Simulation summary

PtRh5 in Cmmm by r2SCAN meta-GGA => V/N 14.0 A^3/atom
Al2In2P3Sb in Cm by r2SCAN meta-GGA => V/N 25.0 A^3/atom
Zr2Hf4Mg3 in P-1, at 2 GPa by DFT (PBEsol) => V/N 21.7 A^3/atom
In2Ga2BAs5 in I-4m2, +1.5% uniaxial strain along [110] by GAM => V/N 24.7 A^3/atom
SnHg2GeAs2P2 in C2 by HSE06 hybrid DFT => V/N 25.2 A^3/atom
beta-zirconium(IV) molybdate, uniaxially strained by -0.8% along [010] by PET-OMat-S (machine-learned potential) => V/N 13.5 A^3/atom [experiment: unstrained ZrMo2O8 (C2/c): volume 13.00 Å³/atom (diffraction)]
MnSiO3 (manganese(II) metasilicate) in R-3 by DFT (PBEsol) => V/N 9.4 A^3/atom [experiment: MnSiO3 (P-1): volume 11.60 Å³/atom (diffraction)]
RuHf2Mg3 in P4/mmm by DFT (PBEsol) => V/N 20.0 A^3/atom
3R-CuYO2 by r2SCAN meta-GGA => V/N 15.3 A^3/atom
YSc5AlN7 in R3m, -1% uniaxial strain along [1-100] by DFT (PBEsol) => V/N 11.1 A^3/atom
Sc4CS3 in Cmmm by HSE06 hybrid DFT => V/N 16.4 A^3/atom
Ga2GeTe in I-42d by DFT-LDA => V/N 25.6 A^3/atom
Sr5S4Se in C2/m by SevenNet-0 (machine-learned potential) => V/N 28.6 A^3/atom
SiC2N4 in Pn-3m by MS0 => V/N 20.8 A^3/atom
In3SbTe2 in Immm, at 0.5 GPa by DFT-LDA => V/N 27.9 A^3/atom
CSi4 in R-3m by r2SCAN meta-GGA => V/N 16.0 A^3/atom